Simulation summary

| Compound | Symmetry | Case | Theory | Calculated band gap [eV] | measured |
|---|---|---|---|---|---|
| Fe2C | Pnnm | +3% biaxial strain in the (100) plane | PBEsol | 0.0 | - |
| ordered SnS0.5Se0.5Te | P3m1 | - | PBE | 0.0 | - |
| wurtzite CdTe | - | - | HSE06@PBE | 1.5 | CdTe (P63mc): band gap = 1.47 eV (film, UV-Vis absorption) |
| Li2NbBiO6 | R3 | - | mBJ | 2.5 | - |
| nitratine (NaNO3) | - | at 4 GPa | HSE06@PBE | 5.3 | - |
| TiSe2 | - | sheet, on the lattice of SnSe2 | r2SCAN | 0.6 | - |
| ordered Sr0.5Ba0.5HfO3 | P4/mmm | on the lattice of SrPbHf2O6 | LAK | 4.5 | - |
| hexagonal Gd2O3 | P-3m1 | - | PBE | 2.9 | Gd2O3 (cubic, Ia-3): band gap = 5.4 eV |
| W3TaS4Se4 | P3m1 | -0.8% biaxial strain in the (0001) plane | GFN1-xTB (tight binding) | 0.0 | - |
| Cs2Se | Pnma | started as Pnma | HSE06@PBE | 2.8 | - |
| ordered Hf0.75Ti0.25N | Pm-3m | +1% uniaxial strain along [111] | AM05 | 0.0 | - |
| ordered Cd0.5Hg0.5S0.75Se0.25 | P3m1 | +2% biaxial strain in the (10-10) plane | r2SCAN | 0.2 | - |
| rutile (TiO2) | - | +1% uniaxial strain along [100] | PBE | 1.9 | unstrained TiO2 (rutile, P42/mnm): band gap = 3.0 eV (bulk) |
| ordered Ba0.5Ca0.5ZrO3 | Imm2 | - | PBE0 | 5.9 | - |
| alpha-PbO | P4/nmm | -0.5% biaxial strain in the (001) plane | rev-vdW-DF2 | 1.3 | unstrained PbO (α-PbO litharge, tetragonal, P4/nmm): band gap = 1.92 eV |
| PbMgS2 | R3m | - | SCAN | 1.4 | - |
| NbTaCo4 | F-43m | - | r2SCAN | 0.0 | - |
| ordered Ba0.5Ca0.5WO4 | I-4 | -1% biaxial strain in the (001) plane | PBEsol | 4.2 | - |
| ordered PbZr0.5Ti0.5O3 | P4mm | -3% biaxial strain in the (001) plane, other dimensions held | HSE06 | 3.7 | - |
| SnGeO2 | Cm | - | r2SCAN | 1.8 | - |
| Ti3TaNi2Al6 | P2/m | - | PBEsol | 0.0 | - |
| beta-KBiS2 | - | - | PBE | 1.4 | band gap = 1.55 eV (powder, diffuse reflectance) |
| CsCl-type CsBr | Pm-3m | - | HSE06 | 5.4 | band gap = 7.3 eV |
| ZrSSe | P-3m1 | on the lattice of SnSSe | LDA | 0.4 | ZrSSe (P-3m1): band gap = 1.46 eV (single crystal, n-type, approximate) |